{"compound": "LiNbO3-type ZnSnO3", "system": "ε_[1-100] = +3.6%, uniaxial", "method": "PET-OMat-S (machine-learned potential)", "volume [Å3/atom]": 11.9}
{"compound": "trigonal Ba3FeNb2O9", "space_group": "P-3m1, No. 164", "method": "DFT-r2SCAN", "volume [Å3/atom]": 13.7}
{"compound": "orthorhombic ordered Cd0.25Hg0.5Zn0.25O", "space_group": "Cmmm, No. 65", "method": "DFT-PBEsol", "volume [Å3/atom]": 13.1}
{"compound": "monoclinic FePtPdNi", "space_group": "P2/m, No. 10", "method": "DFT-r2SCAN", "volume [Å3/atom]": 13.5}
{"compound": "tetragonal BAlPSb", "space_group": "P-4m2, No. 115", "method": "DFT-r2SCAN", "volume [Å3/atom]": 19.4}
{"compound": "HfTaGe", "space_group": "P4/nmm", "method": "PET-OMat-S (machine-learned potential)", "volume [Å3/atom]": 18.5}
{"compound": "trigonal LaMoSbO6", "space_group": "P312, No. 149", "method": "CHGNet 0.3.0 (machine-learned potential)", "volume [Å3/atom]": 14.6}
{"compound": "tetragonal ordered Ba0.5Sr0.5Cl2", "space_group": "P4/mmm, No. 123", "method": "PET-MAD-S 1.6 (machine-learned potential)", "volume [Å3/atom]": 30.6}
{"compound": "CaRu2S5O", "space_group": "Cm", "method": "DFT-r2SCAN", "volume [Å3/atom]": 16.7}
{"compound": "triclinic C14H16N2O6", "space_group": "P-1, No. 2", "system": "under an applied pressure of 8 GPa", "method": "r2SCAN+D3(BJ)", "volume [Å3/atom]": 6.7, "measured": "C14H16N2O6 (P-1) at ambient pressure: volume 9.51 Å³/atom (298 K, diffraction)"}
{"compound": "monoclinic Hf2ZrVMn2Si4", "space_group": "Cm, No. 8", "system": "ε_[010] = +2.4%, uniaxial", "method": "DFT-r2SCAN", "volume [Å3/atom]": 15.3}
{"compound": "monoclinic Li2SnTe3", "space_group": "Cc, No. 9", "method": "DFT-PBEsol", "volume [Å3/atom]": 31.7}